DFT results

Within DFT-PBEsol, a (110) slab of CuPtO2 (Pmna) (4.9 Å film) is found to have a work function φ of 5.13 eV. The (11-20) surface of NbS (P-6m2) (8.2 Å film) was studied in DFT (r2SCAN), where its work function φ equals 4.02 eV. Within DFT-PBEsol, the (100) surface of MoGeSi (I4mm) (11.4 Å film) is found to have a work function φ of 4.77 eV. A (100) slab of ZrGa2-type Al2Ti (9.8 Å film) was studied in DFT (r2SCAN), where its work function φ equals 4.22 eV. A (110) slab of fluorite-type CoSi2 (Fm-3m) (9.4 Å film) was studied in DFT-PBEsol, where its work function φ equals 4.96 eV. When CoSi2 (Fm-3m) is measured, the work function is 4.4 eV. Within MS2, the (001) surface of rock-salt TaC (Fm-3m) (4.4 Å film) is found to have a work function φ of 3.27 eV. When it is measured, the work function is 4.3 eV ((001) face, experiment quoted from Aizawa). A (11-20) slab of ordered Hf0.5Zr0.5N (P-6m2) (4.7 Å film) was studied in DFT-PBE, where its work function φ equals 3.07 eV. A (010) slab of löllingite (FeAs2) (8.8 Å film) was studied in DFT (LDA) (remark: doubtful), where its work function φ equals 5.13 eV. Within DFT-PBE, a (001) thin film of CoIr (about 9 Å thick ({311} on the underlying cubic axes), with Pt for the outermost Ir) is found to have a work function φ of 5.14 eV. A (11-20) slab of Ni2LaSi (R-3m) (8.0 Å film) was studied in DFT (LDA), where its work function φ equals 3.92 eV. Within DFT-PBE, the (010) surface of alpha-ZrSi (Pnma) (7.6 Å film) is found to have a work function φ of 3.53 eV. Within rVV10, a 2D sheet of YBr (P-3m1) (3 layers) is found to have a work function φ of 4.75 eV. Within DFT-PBE, a (001) thin film of ScP (about 11 Å thick, with Y for the outermost Sc) is found to have a work function φ of 3.85 eV. Within r²SCAN+D4+SOC, a (10-11) slab of Hg2Na (P6/mmm) (10.7 Å film) is found to have a work function φ of 3.38 eV. Within DFT (LDA), a (010) slab of WTa (Cmme) (6.9 Å film) is found to have a work function φ of 5.07 eV. A (11-20) slab of CuCo (P-6m2) (4.9 Å film) was studied in DFT-PBE, where its work function φ equals 4.12 eV.